DFT results

BN (Fmm2), 2D form, 2 layers / rev-vdW-DF2 / hole effective mass (harmonic mean over directions): 0.677 m₀
A-type Lu₂O₃(0001) (P3̄m1), 17.3 Å film / PBE+D3(BJ) / E_vac − E_VBM: 6.46 eV
InP / PBEsol / volume per atom: 25.3 Å3/atom; vs measured: volume = 25.03 Å³/atom (diffraction)
BaSrZr2O6 (Fm-3m) / PBE (remark: doubtful) / hole effective mass (harmonic mean over directions): 1.264 m₀
NaSn5 (P-421m), Al substituting for Sn (9-fold site), 1 in 20 / AM05 (remark: doubtful: it includes the strain energy of another functional's geometry) / energy of substitution: 0.58 eV
1T-SnSe₂ (P3̄m1), 2D form, 5 layers / HSEsol / calculated minimum direct band gap: 1.429 eV; vs measured: bulk SnSe2 (P-3m1): smallest direct gap = 1.62 eV (optical measurement)
HfZrCN (Pmn21) / PBE / bulk elastic modulus: 234 GPa
M'-YTaO₄(010), 16.3 Å film / vdW-DF2 / E_vac − E_VBM: 7.77 eV
Fe₃Sn(110) (Fm3̄m), 6.3 Å film / PBEsol / E_vac − EF: 4.61 eV
W₃GeSi₅(010) (Fmm2), 20.7 Å film / PBE / average nearest-neighbor distance: 2.576 Å / slab thickness between the outermost nuclei: 18.59 Å / minimum atomic pair distance r_min: 2.515 Å
ordered Sn₀.₂₅Ge₀.₇₅ (R3m) / RPBE / N(E) within ~0.2 eV of EF: 0.052 states/eV per atom
α-cristobalite SiO₂(001) (P4₁2₁2), 12.4 Å film / HSEsol / E_vac − E_VBM: 9.39 eV; vs measured: SiO2 (amorphous): ionisation energy = 9.4 eV
TaS(112̄0) (P6̄m2), 9.8 Å film / BLYP / N(E) within ~0.2 eV of EF: 0.671 states/eV per atom
Al₃P₂As(112̄0) (P3m1), 3.9 Å film / HSE06 / calculated Eg: 2.93 eV
In3P2As (P3m1), Cd substituting for In (next to 3 As and 1 P), 1 in 12 / HSE06+D3(BJ) (remark: doubtful) / net μ_spin per cell: 0.000 μ_B / largest on-site spin moment: 0.000 μ_B
CdO(001) (P4₂/mnm), 3.6 Å film / r2SCAN+rVV10 / E_vac − E_VBM: 6.17 eV